face-centered cubic Rh: calculated and measured properties

### Density
| source | value | notes |
|---|---|---|
| derived from the RPA on the volume (on r2SCAN's orbitals) | 12.37 g/cm³ | calculated |
| PBE | 12.16 g/cm³ | calculated |
| r2SCAN | 12.45 g/cm³ | calculated |
| r2SCAN+rVV10 | 12.58 g/cm³ | calculated |
| LDA | 12.89 g/cm³ | calculated |
| PBEsol | 12.65 g/cm³ | calculated |
| expt. | 12.41 g/cm³ | at STP |

### Plasma energy
| source | value | notes |
|---|---|---|
| LDA | 10.25 eV | calculated |
| r2SCAN | 10.32 eV | calculated |
| r2SCAN+rVV10 | 10.33 eV | calculated |
| PBEsol | 10.22 eV | calculated |
| SCAN | 10.43 eV | calculated |
| AM05 | 9.807 eV | calculated |
| LDA (VWN) | 10.24 eV | calculated |
| WC | 9.838 eV | calculated |
| optB86b-vdW | 10.09 eV | calculated |
| PBE | 9.861 eV | calculated |
| TPSS | 10.09 eV | calculated |
| expt. | 4.16 eV | from infrared Drude fit, optical |
| expt. | 5.19 eV | from infrared Drude fit, optical |

### Lattice thermal conductivity at 300 K
| source | value | notes |
|---|---|---|
| r2SCAN | 50 W/(m K) | calculated |
| expt. | 150 W/(m K) | thermal conductivity, 293 K |
| expt. | 152 W/(m K) | thermal conductivity, fcc |
| expt. | 151 W/(m K) | thermal conductivity, 273 K |
| expt. | 149.9 W/(m K) | thermal conductivity |

### Young's modulus
| source | value | notes |
|---|---|---|
| MS2 | 439 GPa | calculated |
| r2SCAN | 411 GPa | calculated |
| GFN1-xTB (tight binding) | 224.4 GPa | calculated |
| AM05 | 444 GPa | calculated |
| SCAN | 430 GPa | calculated |
| PBE | 385.1 GPa | calculated |
| RPBE | 359 GPa | calculated |
| PBE+rVV10L | 403.7 GPa | calculated |
| PBE0 | 450 GPa | calculated |
| HSE06 | 437 GPa | calculated |
| PBEsol | 438.9 GPa | calculated |
| LDA | 463.2 GPa | calculated |
| vdW-DF-C09 | 426.2 GPa | calculated |
| SevenNet-l3i5 (machine-learned potential) | 271.8 GPa | calculated |
| expt. | 386 GPa | fcc |
| expt. | 372 GPa | fcc |

### Volume
| source | value | notes |
|---|---|---|
| LDA | 13.28 Å³/atom | calculated |
| vdW-DF-cx | 13.55 Å³/atom | calculated |
| PBE0 | 13.5 Å³/atom | calculated |
| TM | 13.73 Å³/atom | calculated |
| AM05 | 13.47 Å³/atom | calculated |
| r2SCAN0 | 13.34 Å³/atom | calculated |
| revPBE+D3 | 13.46 Å³/atom | calculated |
| PBEsol+D3(BJ)-ATM | 13.26 Å³/atom | calculated |
| PBEsol | 13.51 Å³/atom | calculated |
| PET-MAD-S 1.6 (machine-learned potential) | 13.75 Å³/atom | calculated |
| vdW-DF3-opt2 | 13.77 Å³/atom | calculated |
| PBE | 14.07 Å³/atom | calculated |
| vdW-DF-C09 | 13.63 Å³/atom | calculated |
| r2SCAN+D3 | 13.54 Å³/atom | calculated |
| expt. | 13.75 Å³/atom | diffraction |

### Debye temperature
| source | value | notes |
|---|---|---|
| PET-OMAD-S (machine-learned potential) | 519.2 K | calculated |
| PBE | 486.9 K | calculated |
| SevenNet-0 (machine-learned potential) | 317.3 K | calculated |
| HSE06 | 515 K | calculated |
| revTPSS | 516 K | calculated |
| LDA | 528.2 K | calculated |
| r2SCAN | 500.7 K | calculated |
| r2SCAN+D3 | 507 K | calculated |
| PBEsol | 516.5 K | calculated |
| rVV10 | 469 K | calculated |
| PBE0 | 524 K | calculated |
| LAK | 456.9 K | calculated |
| PET-OMat-S (machine-learned potential) | 467.9 K | calculated |
| HSEsol | 534 K | calculated |
| expt. | 480 K | compiled low-temperature limit |